Simulation summary

formula  symmetry  functional  bulk elastic modulus [GPa]  observed
TiNbGe  I4/mmm  GGA-PBEsol  155  -
BiSb5SeTe8  Cm  PET-MAD-S 1.6+D3(BJ) (machine-learned potential)  27  -
NbW3  Immm  GGA-PBEsol  287  -
Sc4PdAg3  P4/mmm  PET-OMat-S (machine-learned potential)  84  -
Ca2C3  Pnnm  HSE  65  Ca2C3 (monoclinic C2/m): bulk modulus = 84 GPa (synchrotron powder XRD on decompression)
BaPdZnSb2  P4/nmm  PET-MAD-S 1.6 (machine-learned potential)  59  -
Cs2IrFCl5  I4mm  GGA-PBEsol  11  -
TaNbC2  R3m  PET-OMat-S (machine-learned potential)  300  -
Mg2CdS2Se  Cmc2_1  GGA-PBEsol  55  -
BaSrIn2Al2Te8  P422  PET-MAD-S 1.6+D3(BJ) (machine-learned potential)  25  -
Cd2Hg2ZnSe5  I-4m2  SG4  53  -
LaGaAl2O6  P-1  MACE-MPA-0+D3(BJ) (machine-learned potential)  128  -
KRhTe2  R3m  SevenNet-l3i5 (machine-learned potential)  40  -
AlSCl  P3m1  rev-vdW-DF2  28  -
PdCuZnAl  P4mm  MACE-MPA-0 (machine-learned potential)  122  -
BaSr3Cu2  C2/m  PET-OMat-S (machine-learned potential)  15  -
Rb2PdBr2ClI  Amm2  GGA-PBEsol  11  -
Mg4Sc5Al  P4/mmm  MACE-MPA-0 (machine-learned potential)  55  -
SrZnCl4  I41/a  GGA-PBEsol  38  -
B5N4P  I-4  PET-OMAD-S (machine-learned potential)  291  -
Cr2GaC  R-3m  SevenNet-0 (machine-learned potential)  147  Cr2GaC (MAX phase, P63/mmc): bulk modulus = 188 GPa
Y2VAsO8  I-4m2  HSE  137  -
Ga3AlP2Sb2  R3m  GGA-PBEsol  63  -
TaNb4Mo5  P4/mmm  SevenNet-l3i5 (machine-learned potential)  222  -
Mg2SeTe  I-42d  HSE  43  -
Ti3TaNb3C7  R3m  GGA-PBEsol  299  -
Mg6ZnO7  I4/mmm  MACE-MPA-0 (machine-learned potential)  152  -
Ti3MoIr  Cmcm  GGA-PBEsol  185  -
Mn3Fe2Co3  Pmm2  MACE-MPA-0 (machine-learned potential)  152  -
Y2RhNiAl  Imm2  GGA-PBEsol  108  -
LiTaIrAl  F-43m  PET-MAD-S 1.6 (machine-learned potential)  185  -
Ni6Pd2Sn3Sb  Pmm2  r²SCAN  140  -